First-principles data

| Crystal | Symmetry | System | Functional | Remark | Highest zone-center phonon [cm-1] | measured |
|---|---|---|---|---|---|---|
| Al2AsSb | P3m1 | -3% biaxial strain in the (0001) plane | PBEsol | without LO-TO splitting | 382 | - |
| ordered HgSe0.5Te0.5 | No. 115 | on the lattice of Cd2SeTe | rev-vdW-DF2 | without LO-TO splitting | 152 | - |
| NbP | No. 109 | +0.75% biaxial strain in the (001) plane | PET-OMat-S (machine-learned potential) | without LO-TO splitting | 362 | unstrained NbP (I41md): highest zone-centre phonon = 391 cm⁻¹ (single crystal, Raman at room temperature) |
| MoSSe | - | 2D form | PW91 | without LO-TO splitting | 364 | - |
| ordered Cs0.5K0.5F | No. 123 | on the lattice of CsRbF2 | PBE | without LO-TO splitting | 173 | - |
| Cd2SeTe | R3m | +2% biaxial strain in the (0001) plane | PET-OMAD-S (machine-learned potential) | without LO-TO splitting | 171 | - |
| RbTi2PCl6 | P4/mmm | - | PET-OMat-S (machine-learned potential) | without LO-TO splitting | 252 | - |
| cubic perovskite KMgF3 | No. 221 | -0.5% biaxial strain in the (110) plane | SevenNet-l3i5+D3(BJ) (machine-learned potential) | without LO-TO splitting | 473 | unstrained KMgF3 (Pm-3m): highest zone-centre phonon = 456.7 cm⁻¹ (single crystal, infrared reflectivity at room temperature) |